GeBiInTe₄, two-dimensional crystal, uniaxially strained by +1.2% along a shortest lattice vector | GGA-PBEsol (remark: doubtful) | work function Φ 5.23 eV
Pt-Tl compound PtTl₄ (#229) | r²SCAN | ρ_calc 11.53 g/cm³ | mean NN distance 2.872 Å | lattice parameter a 6.632 Å | average Tl-site bond length (2 nearest neighbors) 2.872 Å
InGaAsBi (#25) | PBE+D3(BJ) (remark: doubtful: it includes the strain energy of another functional's geometry) | ΔHf -0.03 eV atom⁻¹
scandium gallium aluminum oxide (Sc₂GaAlO₆) (#146) | GGA-PBEsol | lowest zone-center optical phonon frequency (negative if imaginary) 180.7 cm^-1
ordered Hf₀.₆Zr₀.₄S₂ (#12), +2% axial strain in the [010] direction | PBE+D3(BJ) | V/N 21.9 Å3/atom
calcium gallium phosphide (CaGa₂P₂) (#194), under biaxial strain of +0.8% in the (0001) plane | CHGNet 0.3.0 (machine-learned potential) | lowest zone-center optical phonon frequency (negative if imaginary) 35.56 cm^-1
niobium manganese boride (NbMnB₄) (#47), -1.5% axial strain in the [010] direction | GGA-PBEsol | electronic density of states near the Fermi level (within about 0.4 eV) 0.380 states/eV per atom | largest atomic spin magnetic moment 1.852 μ_B | strain energy per atom 2.387 meV atom⁻¹ | σ_uniaxial (tensile > 0) -6.051 GPa
S (#154) | r²SCAN (remark: doubtful: it relaxed to a cell whose proportions differ from the given one's by over 8%) | V/N 27.4 Å3/atom; vs experiment: S (Fddd): volume 25.76 Å³/atom (298 K, diffraction)